Simulation summary

Crystal, Symmetry, System, Method, Remark, Result, experiment
ruthenium carbide (RuC2), "Pmmn, orthorhombic", -, DFT (PBEsol), -, cell volume per atom 9.2 Å3/atom, -
B1 ScP, -, -, CHGNet 0.3.0 (machine-learned potential), -, longitudinal acoustic velocity (polycrystalline average) 5.622 km/s; transverse acoustic velocity v_T in polycrystalline form 2.692 km/s; Debye characteristic temperature from elastic data 337.8 K, -
tin silicide (SnSi7), "R3m, rhombohedral", -, GFN1-xTB (tight binding), -, cell volume per atom 23.0 Å3/atom, -
PbTa2O6, P-31m, -, HSE06@PBE, -, calculated E_g 3.98 eV, -
Hf2Pd, I4/mmm, -, DFT (PBEsol), -, formation energy from the elements -0.52 eV/atom, -
potassium yttrium sulfide (KYS2), "R-3m, rhombohedral", -, DFT (PBEsol), -, theoretical density 3.183 g/cm^3; mean nearest-neighbour (NN) spacing 2.842 Å; cell length a 3.995 Å; c-axis length 21.76 Å; average distance from the K site to its 6 nearest neighbors 3.155 Å, "a = 4.022, c = 21.884 Å (293 K, diffraction)"
CrB-type ScSi, Cmcm, -, RPBE, -, calculated E_g 0.00 eV, "band gap = 0 eV (metallic, no gap)"
YBi2O4Cl, "P4/mmm, tetragonal", -, DFT (PBEsol), -, cell length a 3.845 Å; c-axis length 8.830 Å; theoretical density 7.713 g/cm^3; mean nearest-neighbour (NN) spacing 2.381 Å, "a = 3.85, c = 8.884 Å (synchrotron powder XRD)"
Zr2Ag, I4/mmm, -0.75% biaxial strain in the (001) plane, AM05, -, cell volume per atom 20.5 Å3/atom, unstrained Zr2Ag (I4/mmm): volume = 21.08 Å³/atom (diffraction)
ZnGa2Se4, I-4, on the lattice of ZnIn2Se4, HSE06@PBE, -, calculated E_g 2.02 eV, "unstrained ZnGa2Se4 (defect chalcopyrite, I-4): band gap = 2.2 eV (298 K, approximate)"
Al2PAs, "P3m1, trigonal", -2.4% (11-20) biaxial strain, DFT (PBE), -, harmonic average of the effective mass of holes over crystal directions 0.342 m0; strain energy 12.34 meV/atom; ⟨σ_∥⟩ (tension positive) -3.677 GPa, -
antifluorite Rb2Te, "Fm-3m, cubic", -, PET-OMAD-S (machine-learned potential), without LO-TO splitting, ω_max(Γ) 83 cm-1, -
Sc-Al-Rh compound ScAl2Rh, "P4/mmm, tetragonal", -, DFT (PBEsol), -, density of states within about 0.4 eV of the Fermi energy 0.586 states/eV per atom; max. Γ phonon freq. (computed cell) 405.8 cm-1, -
zinc-blende SiGe, "F-43m, cubic", -, PBE0, -, calculated smallest direct gap 3.078 eV, -
magnesium cadmium zinc sulfide (MgCdZnS3), "P3m1, trigonal", -, GW (G0W0 from PBE), -, calculated smallest direct gap 2.835 eV, -
SiRuGe, P4/nmm, -, DFT (PBEsol), -, product of resistivity and electron mean free path in the ab plane 26.14 10⁻¹⁶ Ω m²; out-of-plane (c-axis) ρλ product 20.85 10⁻¹⁶ Ω m²; ν_VRH 0.283; longitudinal acoustic velocity (polycrystalline average) 6.095 km/s; transverse acoustic velocity v_T in polycrystalline form 3.351 km/s; Debye characteristic temperature from elastic data 451.0 K, -